1. LiPd2AlO6 (C2/m): r2SCAN volume 11.1 Å³ per atom
2. brannerite-type magnesium metavanadate: r2SCAN volume 11.2 Å³ per atom; vs lab value: volume = 11.28 Å³/atom (diffraction)
3. Li3As (Fm-3m): HSE06 volume 14.1 Å³ per atom; vs lab value: Li3As (P63/mmc): volume = 16.27 Å³/atom (diffraction)
4. CsPb2Br2Cl3 (C2/c): PBE volume 34.3 Å³ per atom
5. RhVO₄ (rhodium vanadate) (Cmmm): r2SCAN volume 10.0 Å³ per atom
6. Na₂TiGeO₅ (P4/nmm): PBE volume 13.1 Å³ per atom; vs lab value: volume = 13.74 Å³/atom (diffraction)
7. Cu2SnS4 (R-3m): r2SCAN volume 19.3 Å³ per atom
8. YNi₂Ga₃ (P6/mmm): r2SCAN volume 15.4 Å³ per atom
9. LiAlS₂ (lithium aluminum disulfide) (Pna2₁): r²SCAN+rVV10 volume 19.6 Å³ per atom
10. Sr₂ScOsO₆ (P-1): r2SCAN volume 12.8 Å³ per atom
11. Rb4Cr2I7Br2 (Cmm2): r²SCAN+U volume 44.7 Å³ per atom
12. TlPdF₆ (P4₂/m): r2SCAN volume 11.9 Å³ per atom
13. K₂CuAlP₂ (Ibam): PBE volume 22.4 Å³ per atom
14. NaH₄BO₄ (sodium metaborate dihydrate) (Pba2): r²SCAN+rVV10 volume 7.9 Å³ per atom; vs lab value: NaH4BO4 (P21/c): volume = 8.88 Å³/atom (diffraction)
15. LaBiAs (P4/nmm): r2SCAN volume 31.1 Å³ per atom
16. LiBOF₂ (Cmc2₁): PBE volume 11.2 Å³ per atom
17. Cs₂TiS₃ (Cmcm): r²SCAN+rVV10 volume 37.2 Å³ per atom
18. BaSi2O2N2 (Pbcn): r²SCAN+rVV10 volume 13.1 Å³ per atom; vs lab value: volume = 13.27 Å³/atom (diffraction)
19. In₂ZrBr₆ (Fm-3m): HSEsol volume 31.3 Å³ per atom
20. K₂FeAuF₆ (I4/mmm): r²SCAN+U volume 16.9 Å³ per atom
21. Na3InP2 (I-42d): r2SCAN volume 23.1 Å³ per atom; vs lab value: Na3InP2 (P21/c): volume = 22.15 Å³/atom (diffraction)
22. Rb₂CuBeCl₆ (P2₁/m): r²SCAN+rVV10 volume 26.1 Å³ per atom
23. Tm₅Al₂Si (Fmmm): r2SCAN volume 24.0 Å³ per atom
24. Ti₃CuC (Pm-3m): r2SCAN volume 14.0 Å³ per atom
25. Li₂NdPb₆ (F-43m): r2SCAN volume 28.2 Å³ per atom
26. Ni2PtAl3 (P-3m1): r2SCAN volume 12.7 Å³ per atom
27. HfW₂O₈ (hafnium tungstate) (P-3m1): HSE06 volume 17.5 Å³ per atom
28. Cu₂V₄O₁₁ (C2/m): r²SCAN+rVV10 volume 10.8 Å³ per atom
29. Li₂B₂O₃F₂ (R32): r2SCAN volume 9.1 Å³ per atom
30. As (arsenic) (R-3m): r2SCAN volume 28.4 Å³ per atom; vs lab value: As (Cmce): volume = 22.43 Å³/atom (diffraction)
31. TiMnSn₄ (P4/nbm): r2SCAN volume 21.6 Å³ per atom
32. Na₂Gd₆C₃F₈ (P-3m1): PBE volume 15.9 Å³ per atom